Calculated properties

Q: What does PBEsol give for the (11-20) surface plane of In2GaPAs2 in P3m1, trigonal (8.4 Å thick film)?
A: The EA is 4.07 eV.

Q: What does revPBE give for ZrMoTe8 in P422?
A: The density of states N(E) averaged over approximately E_F ± 0.2 eV is 0.315 states/eV per atom.

Task: estimate the RPBE result for neutral Al on the In site (Al(In)) in Al2InN3 in Cmc21, orthorhombic (48-atom simulation cell).
Answer: theoretical maximum bandgap in the neighbourhood of the Fermi energy 2.357 eV and theoretical E_gap (HOMO-LUMO) 2.357 eV

Q: What does r2SCAN give for Mg2Zn2S3Se in Pmm2, orthorhombic?
A: The volumetric mass density is 3.370 g/cc, the mean distance to the closest neighbouring atom is 2.386 angstrom, the a is 3.939 angstrom, the cell length b is 7.916 angstrom, the length of lattice vector c is 5.603 angstrom and the mean nearest-neighbour (NN) distance of zinc for a coordination number of 4 is 2.383 angstrom.

Q: What does PBE give for the (110) surface plane of Heusler LiPd2Ge (6.4 Å thick film)?
A: The density of states N(E) averaged over approximately E_F ± 0.2 eV is 0.442 states/eV per atom.

Task: estimate the r2SCAN result for the (11-20) surface plane of CSi3 in P3m1, trigonal (10.1 Å thick film).
Answer: E_vac − E_F 4.65 eV

Task: estimate the PBE result for the (110) surface of HfZrC2 in P4/mmm (9.4 Å film).
Answer: density of states N(E) averaged over approximately E_F ± 0.2 eV 0.166 states/eV per atom

Q: What does PBEsol give for a neutral H interstitial (H(i)) in hcp Zr (36-atom cell, μ_i = μ_i(pure element))?
A: The formation energy E_f is -0.59 eV.

Q: What does PBEsol give for N substituting for B in CrB-type NbB in Cmcm (1 in 14)?
A: The density of states N(E) averaged over approximately E_F ± 0.4 eV is 0.292 states/eV per atom.

Q: What does rev-vdW-DF2 give for a neutral native Pt interstitial (Pt(i)) in Pt2S2SeTe in P3m1, trigonal (24-atom cell, μ_i = μ_i(pure element))?
A: The formation energy E_f is 1.97 eV.

When AlSb (F-43m) is measured, the formation enthalpy is -50.2 kJ/mol, or -0.26 eV/atom (cubic, 298 K).
Task: estimate the PBEsol result for AlSb in F-43m (remark: doubtful: it includes the strain energy of another functional's geometry).
Answer: formation energy from the elements -0.12 eV/atom

Task: estimate the PBEsol result for the (11-20) surface plane of MoIr in P-6m2, hexagonal (6.9 Å thick film).
Answer: E_vac − E_F 4.44 eV

As measured, FeNi (P4/mmm) has a volume of 11.49 Å³/atom (diffraction).
Task: estimate the vdW-DF-cx result for tetrataenite (FeNi).
Answer: atomic volume 10.8 Å^3/atom

Task: estimate the LDA result for the (11-20) surface plane of GaAl4As3Sb2 in R3m, rhombohedral (4.2 Å thick film).
Answer: EA 3.82 eV

Task: estimate the PBEsol result for the (100) surface plane of epsilon-Cu3Sn in Pmmn, orthorhombic (6.4 Å thick film).
Answer: surface energy 1.10 J/m2

Q: What does PBEsol give for the (100) surface plane of β-tin-type InSb (5.8 Å thick film)?
A: The mean distance to the closest neighbouring atom is 3.046 angstrom, the separation of the film's two opposite outermost atomic planes is 3.597 angstrom and the minimum interatomic distance is 3.046 angstrom.

Task: estimate the SCAN result for Sr2Pd2In in C2/c, monoclinic.
Answer: theoretical band gap E_g 0.00 eV

Task: estimate the PBEsol result for As-site Si (Si(As)) in In3NPAs in P3m1, trigonal (1 of 9 replaced).
Answer: a 3.964 angstrom, length of lattice vector c 9.982 angstrom, ⟨d⟩ from the doped site to its 4 NNs 2.530 angstrom and ΔV_atom/V_atom -0.285 %

Q: What does optB88-vdW give for Cl substituting for S (next to 1 Hf and 2 Pt) in HfPtS2Te2 in Pm (1 in 8)?
A: The density of states N(E) averaged over approximately E_F ± 0.4 eV is 0.258 states/eV per atom.

Task: estimate the GLLB-SC result for the (100) surface of SnSi2 in I-4m2 (6.1 Å film, hydrogen-capped).
Answer: theoretical E_g^dir 1.655 eV

Task: estimate the LDA result for Ga-site Ge (Ge(Ga)) in ordered In0.5Ga0.5Se in P-3m1, trigonal (biaxial ε_∥ = -1.2% on (0001), doping level 1/8) (remark: doubtful: it includes the strain energy of another functional's geometry).
Answer: energy of substitution 1.41 eV

Task: estimate the PET-OMAD-S (machine-learned potential) result for GeSi5N8 in Pm.
Answer: formation energy from the elements -1.07 eV/atom

Task: estimate the r2SCAN result for the (010) surface of Al3Ga3As4Sb2 in Cm (12.5 Å film).
Answer: mean distance to the closest neighbouring atom 2.483 angstrom, separation of the film's two opposite outermost atomic planes 10.80 angstrom and minimum interatomic distance 2.444 angstrom

Q: What does PET-OMat-S (machine-learned potential) give for the (100) surface plane of TaW in Cmmm, orthorhombic (8.0 Å thick film)?
A: The surface energy is 3.28 J/m2.

Task: estimate the PBE result for a sheet of Ge2AsP (remark: doubtful).
Answer: EA 3.85 eV

Q: What does PBEsol give for TiOHCl in Pmm2, orthorhombic?
A: The density of states N(E) averaged over approximately E_F ± 0.4 eV is 0.448 states/eV per atom, the spin polarization ratio near the Fermi energy is -0.79 % and the largest local spin magnetic moment μ_spin is 0.782 Bohr magnetons.

As measured, Ag (Fm-3m) has a mean surface energy of 1.1 J/m² (at the melting point).
Q: What does PET-MAD-S 1.6 (machine-learned potential) give for the (001) surface of Ag in Fm-3m (12.2 Å film)?
A: The surface energy is 1.04 J/m2.

Q: What does PBEsol give for PbSi5C6 in P3m1, trigonal?
A: The a is 3.175 angstrom and the length of lattice vector c is 15.76 angstrom.

Q: What does PBEsol give for the (110) surface plane of cubic BAs (16.9 Å thick film)?
A: The surface energy is 1.70 J/m2.

Q: What does MACE-MPA-0 (machine-learned potential) give for Na2LiN3O6 in Imm2, orthorhombic?
A: The maximum zone-centre phonon frequency ω_max of the modelled cell is 1320 1/cm and the NaNO2–LiNO2 mixing energy (Imm2 endmembers as reference) is 10.35 meV atom⁻¹.

Q: What does PBEsol give for W-site Ti (Ti(W)) (site 2 of 2) in NbW2Mo2C5 in P3m1, trigonal (1 of 8 replaced)?
A: The density of states N(E) averaged over approximately E_F ± 0.4 eV is 0.383 states/eV per atom.

In the lab, LaIrSi3 (I4mm) shows a volume of 17.99 Å³/atom (diffraction).
Task: estimate the PBE result for LaIrSi3 in I4mm, tetragonal.
Answer: atomic volume 18.3 Å^3/atom